| Formula | Space group | experiment | Functional | Theoretical bandgap [eV] |
|---|---|---|---|---|
| KO6OsW | P312 | - | DFT-HSE06 | 1.8 |
| NbAs | Cmcm | NbAs (I41md): band gap = 0 eV (metallic, no gap) | DFT (LDA) | 0.0 |